Simulation summary

Within DFT-PBEsol, rhombohedral N4 Nb3 V1 (R-3m) (at 15 GPa) is found to have a ΔV/V0 of -4.054 %. tetragonal Cu1 Ru1 Ti2 (P4mm) was studied in AM05, where its density of states N(E) averaged over approximately EF ± 0.2 eV equals 0.921 states/eV per atom and its mean Fermi velocity ⟨vF⟩ equals 2.734 10⁵ m/s. Within PET-OMat-S (machine-learned potential), RbSn2AsBr2 (P-6m2) is found to have a formation enthalpy of -0.8 eV atom⁻¹. trigonal Ge1 Si11 (P3m1) was studied in SevenNet-l3i5 (machine-learned potential), where its Hill shear modulus equals 44.50 GPa, its E_VRH equals 113.9 GPa, its elastic constant C11 equals 153.0 GPa, its elastic constant C12 equals 59.04 GPa, its elastic constant C13 equals 45.94 GPa and its elastic constant C33 equals 169.8 GPa. Within DFT-PBEsol, trigonal Al2 N1 P1 (P3m1) (on the lattice of Ga2NP) is found to have a calculated electronic band gap of 0.0 eV. Within DFT-PBEsol, In3GaN4 (P2/m) is found to have a density of states N(E) averaged over approximately EF ± 0.4 eV of 0.048 states/eV per atom. Within DFT-HSE06, rhombohedral As5 Ga1 In4 (R3m) is found to have a calculated electronic band gap of 0.4 eV. Measurements on In0.8Ga0.2As (alloy, zinc blende, F-43m) find a band gap of 0.52 eV (film, 300 K, photoluminescence). CoPtNi2 (Pmmm) was studied in DFT-PBEsol, where its calculated density equals 13.17 g/cc, its ⟨dNN⟩ equals 2.460 Å, its length of lattice vector a equals 2.586 Å, its cell length b equals 3.517 Å, its cell length c equals 5.149 Å and its average distance from the Co site to its 12 nearest neighbors equals 2.519 Å. hexagonal K1 Li1 S1 (P6_3/mmc) was studied in DFT-PBE, where its V/N equals 23 Å^3/atom. cubic Mg1 O6 Os1 Sr2 (Fm-3m) was studied in DFT-PBEsol, where its total magnetic moment per atom equals 0.2 μ_B/atom. Within PBEsol+D3(BJ), pyrite-type MgTe2 is found to have a V/N of 27 Å^3/atom. Experimentally, it has a volume of 28.89 Å³/atom (diffraction). Within revTPSS, hexagonal Mn2 P1 (P-62m) (no spin) (remark: doubtful: the average over energy may be far from the value at the Fermi level itself, and can even change the other way) is found to have a density of states N(E) averaged over approximately EF ± 0.2 eV of 1.042 states/eV per atom.